Calculated properties

rev-vdW-DF2 predicts that Ba5Ga (P4/mmm) has a mean atomic volume of 52 Å³/atom. DFT (LDA) gives orthorhombic Al3GaSb2As2 (Pmm2) a mean atomic volume of 25 Å³/atom. MACE-MPA-0 (machine-learned potential) predicts that tetragonal MnRb2Cl4 (I4/mmm) has a mean atomic volume of 30 Å³/atom. Measurements on it find a volume of 29.40 Å³/atom (diffraction). DFT-r2SCAN predicts that orthorhombic AcLi2BSe2S2 (Fmm2) has a mean atomic volume of 20 Å³/atom.